DFT results

PET-MAD-S 1.6 (machine-learned potential) run on ordered InTe0.5S0.5 (Ima2), biaxially strained by -2.4% in the (001) plane finished: V/N = 29.2 A^3/atom
GGA-PBEsol run on AlGa2P3 (I-4m2), +2% biaxial strain in the (001) plane finished: average electron effective mass = 0.34 mₑ
MACE-MPA-0 (machine-learned potential) run on ordered MgS0.25Se0.25Te0.5 (P3m1) finished: lowest Γ-point phonon frequency excluding acoustic modes (imaginary reported as negative) = 31.04 1/cm
GGA-PBEsol run on ordered ZnGe0.5Si0.5N2 (Pc), biaxially strained by -3% in the (010) plane (remark: doubtful) finished: elastic strain energy = 25.41 meV atom⁻¹
GGA-PBEsol run on ordered Mg0.5Zn0.5SiO3 (R3) (remark: without LO-TO splitting) finished: maximum zone-center phonon frequency (no LO-TO splitting) = 773 1/cm
PBE+D3(BJ) run on Re3MoS5Se3 (Pm) finished: V/N = 17.9 A^3/atom
r2SCAN+rVV10 run on ordered GeTe0.5Se0.5 (P4/mmm) finished: ΔH_f = -0.06 eV/atom
PBE+D3(BJ) run on ordered In0.5Ga0.5As (P3m1) finished: V/N = 25.9 A^3/atom
PBE+D3 run on Sb2Te3 (R-3m), at 4 GPa finished: V/N = 30.1 A^3/atom; vs experimental value: Sb2Te3 (R-3m) at ambient pressure: volume = 31.97 Å³/atom (302 K, diffraction)
GGA-PBE run on SnCO4 (C2), at 7.5 GPa finished: V/N = 10.6 A^3/atom
GGA-PBE run on CuAl2B6 (R-3m) finished: density of electronic states g(E) within roughly 0.2 eV on either side of the Fermi level = 0.163 states/eV per atom
GGA-PBE run on ordered CaW0.5Mo0.5O4 (C2) (remark: doubtful) finished: average electron effective mass = 4.73 mₑ